DFT results

| Formula | Space group | Case | Method | Remark | Result | experiment |
|---|---|---|---|---|---|---|
| Ag3Cu3Sn2 | Pm, #6 | uniaxial strain ∥ [001]: +1% | PBE | - | atomic volume 17.1 A^3/atom | - |
| ordered Sc0.75Al0.25N | Cmmm, #65 | under biaxial strain of -1.6% in the (001) plane | PBEsol | without LO-TO splitting | highest Γ-point phonon frequency 713 cm⁻¹ | - |
| Al9Ta2V | Fmmm, #69 | - | PBEsol | - | N(E) within ~0.4 eV of E_F 0.241 states/eV per atom | - |
| Na4H3F | P4/mmm | +1.5% shear strain between [110] and [001] | PBEsol0 | - | calculated minimum direct band gap 6.532 eV | - |
| AlCo8Ta3 | R3m, #160 | external pressure of 15 GPa | TPSS | - | magnetic moment per atom 0.20 μ_B/atom | - |
| CoNi2Al3 | P4/mmm | - | r2SCAN+rVV10 | - | N(E) within ~0.2 eV of E_F 0.441 states/eV per atom | - |
| FeVO3 | R3c | +1.5% biaxial strain in the (0001) plane | PBEsol | doubtful | atomic volume 9.8 A^3/atom | - |
| In2TeSe | - | sheet | GLLB-SC | - | calculated minimum direct band gap 2.085 eV | - |
| AlBiHgTe4 | I-4, #82 | - | PBEsol | - | atomic volume 34.2 A^3/atom | - |
| ordered Hf0.75Ti0.25S2 | - | sheet, at the lattice parameters of Hf3TiSe8 | PBEsol | - | E_vac − E_CBM 5.60 eV | - |
| ordered YIn0.5Ga0.5O3 | P-6m2, #187 | - | r2SCAN | - | directionally averaged hole effective mass (harmonic mean) 1.228 m₀ | - |
| ordered Pb3SnSe3.5Te0.5 | Pm, #6 | - | LDA | - | formation enthalpy -0.46 eV per atom | - |
| TlBiS2 | R-3m | - | PBE0@PBE | - | calculated E_g 1.41 eV | band gap 0.4 eV |
| alpha-PbO2-type tin(IV) oxide | - | - | PBE0@PBE | - | calculated E_g 3.75 eV | SnO2 (Pbcn): band gap 3.74 eV (film, optical transmission) |
| Al2O6PbZr | P-3m1, #164 | - | SevenNet-l3i5 (machine-learned potential) | - | formation enthalpy -2.48 eV per atom | - |
| LaLuO3 | Pnma | +2% uniaxial strain along [001] | PBEsol | - | calculated E_g 4.09 eV | LaLuO3 (Pnma): optical gap 5.6 eV (at an unstated temperature, on a single crystal) |